Calculated properties

We ran MEAM (force field) on B2 PdCu (at 4 GPa) (remark: without LO-TO splitting) and found that its maximum zone-center phonon frequency (no LO-TO splitting) is 186 1/cm.
When Co1 Pd1 Ti4 in P4/mmm, no. 123 is calculated with DFT-r2SCAN (remark: without LO-TO splitting), the maximum zone-center phonon frequency (no LO-TO splitting) is 329 1/cm.
When V5Fe in Cmmm is calculated with MACE-MPA-0 (machine-learned potential) (remark: without LO-TO splitting), the maximum zone-center phonon frequency (no LO-TO splitting) is 280 1/cm.
When Ag1 Pd1 Ti4 in Cmmm, no. 65 is calculated with DFT-HSE06 (remark: without LO-TO splitting), the maximum zone-center phonon frequency (no LO-TO splitting) is 323 1/cm.
When bismuth oxyselenide in I4/mmm, no. 139 (+1.5% shear strain between [001] and [110]) is calculated with DFT-r2SCAN (remark: without LO-TO splitting), the maximum zone-center phonon frequency (no LO-TO splitting) is 434 1/cm.
When Cd3 Li1 O4 Rb1 in Cm, no. 8 is calculated with DFT-HSE06 (remark: without LO-TO splitting), the maximum zone-center phonon frequency (no LO-TO splitting) is 524 1/cm.
When RhGaS in Pmn21 (+2% uniaxial strain along [010], other dimensions held) is calculated with DFT-PBEsol (remark: without LO-TO splitting), the maximum zone-center phonon frequency (no LO-TO splitting) is 397 1/cm.
We ran DFT-PBEsol on O1 Sn4 in Pm-3m, no. 221 (remark: without LO-TO splitting) and found that its maximum zone-center phonon frequency (no LO-TO splitting) is 89 1/cm.
We ran MACE-MPA-0 (machine-learned potential) on Al1 La3 S1 in Pm-3m, no. 221 (remark: without LO-TO splitting) and found that its maximum zone-center phonon frequency (no LO-TO splitting) is 315 1/cm.
When MnNiCu in I4mm is calculated with DFT-HSE06 (remark: without LO-TO splitting), the maximum zone-center phonon frequency (no LO-TO splitting) is 242 1/cm.
We ran DFT-r2SCAN on Pd1 Pt3 in I4/mmm, no. 139 (+3% biaxial strain in the (001) plane, other dimensions held) (remark: without LO-TO splitting) and found that its maximum zone-center phonon frequency (no LO-TO splitting) is 172 1/cm.
When Ag1 F8 Sr2 Y1 in I4/mmm, no. 139 is calculated with PET-MAD-S 1.6+D3(BJ) (machine-learned potential) (remark: without LO-TO splitting), the maximum zone-center phonon frequency (no LO-TO splitting) is 425 1/cm.
When D022 tantalum trialuminide in I4/mmm, no. 139 (-0.5% biaxial strain in the (100) plane) is calculated with DFT-r2SCAN (remark: without LO-TO splitting), the maximum zone-center phonon frequency (no LO-TO splitting) is 371 1/cm.
We ran DFT-HSE06 on Ca1 Ga2 Ni1 Rh1 in I-4m2, no. 119 (remark: without LO-TO splitting) and found that its maximum zone-center phonon frequency (no LO-TO splitting) is 267 1/cm.
When Cl2 Rb1 in I4/mmm, no. 139 is calculated with WC (remark: without LO-TO splitting), the maximum zone-center phonon frequency (no LO-TO splitting) is 358 1/cm.
When Cs1 S2 Sc1 in P63/mmc, no. 194 is calculated with DFT-r2SCAN (remark: without LO-TO splitting), the maximum zone-center phonon frequency (no LO-TO splitting) is 363 1/cm.
We ran HISS on Ag1 Ga1 Mn2 Te4 in I-42m, no. 121 (remark: without LO-TO splitting) and found that its maximum zone-center phonon frequency (no LO-TO splitting) is 208 1/cm.
We ran PET-OMAD-S+D3(BJ) (machine-learned potential) on Ca1 Ga2 S2 Te2 in C2, no. 5 (remark: without LO-TO splitting) and found that its maximum zone-center phonon frequency (no LO-TO splitting) is 358 1/cm.
When MgPd3Ag2 in P-3m1 is calculated with EAM (force field) (remark: without LO-TO splitting), the maximum zone-center phonon frequency (no LO-TO splitting) is 334 1/cm.
We ran PET-OMat-S (machine-learned potential) on Al3 C1 Cr8 in P422, no. 89 (remark: without LO-TO splitting) and found that its maximum zone-center phonon frequency (no LO-TO splitting) is 619 1/cm.
When F4 In1 La1 in C2/c, no. 15 is calculated with DFT-r2SCAN (remark: without LO-TO splitting), the maximum zone-center phonon frequency (no LO-TO splitting) is 480 1/cm.
We ran MACE-MPA-0+D3(BJ) (machine-learned potential) on Ba3 Se5 Ti1 in I4/mcm, no. 140 (on the lattice of Ba3SiSe5) (remark: without LO-TO splitting) and found that its maximum zone-center phonon frequency (no LO-TO splitting) is 361 1/cm.
In the lab, unstrained C (diamond, Fd-3m) shows a highest zone-centre phonon of 1333 cm⁻¹ (single crystal, confocal micro-Raman). When 3R graphite (carbon) (-2% uniaxial strain along [11-20]) is calculated with r2SCAN+rVV10 (remark: without LO-TO splitting), the maximum zone-center phonon frequency (no LO-TO splitting) is 1655 1/cm.
When Cd3ZnSeTe3 in R3m (-2.25% biaxial strain in the (10-10) plane) is calculated with Stillinger-Weber (force field) (remark: without LO-TO splitting), the maximum zone-center phonon frequency (no LO-TO splitting) is 292 1/cm.
When Ge1 Hg2 P4 Sn1 in I-4, no. 82 is calculated with N12 (remark: without LO-TO splitting), the maximum zone-center phonon frequency (no LO-TO splitting) is 368 1/cm.
When LaTaN2O in Pmc21 is calculated with DFT-PBEsol (remark: without LO-TO splitting), the maximum zone-center phonon frequency (no LO-TO splitting) is 910 1/cm.
We ran DFT-PBEsol on CsKPdO2 in C2/m (remark: without LO-TO splitting) and found that its maximum zone-center phonon frequency (no LO-TO splitting) is 509 1/cm.
We ran CHGNet 0.3.0 (machine-learned potential) on AuIn2 in Fm-3m (+1.5% uniaxial strain along [110]) (remark: without LO-TO splitting) and found that its maximum zone-center phonon frequency (no LO-TO splitting) is 75 1/cm.
We ran DFT-r2SCAN on Cd1 Ga1 In1 Te4 in I-4, no. 82 (remark: without LO-TO splitting) and found that its maximum zone-center phonon frequency (no LO-TO splitting) is 209 1/cm.
We ran DFT-r2SCAN on Al3 Cu1 Ga1 In1 O8 in R3m, no. 160 (-0.5% biaxial strain in the (0001) plane) (remark: without LO-TO splitting) and found that its maximum zone-center phonon frequency (no LO-TO splitting) is 788 1/cm.
We ran DFT-PBEsol on palmierite-type Ba3Nb2O8 (remark: without LO-TO splitting) and found that its maximum zone-center phonon frequency (no LO-TO splitting) is 847 1/cm.
When Co2 Ta3 W1 in Fmm2, no. 42 (+0.75% biaxial strain in the (001) plane) is calculated with EAM (force field) (remark: without LO-TO splitting), the maximum zone-center phonon frequency (no LO-TO splitting) is 307 1/cm.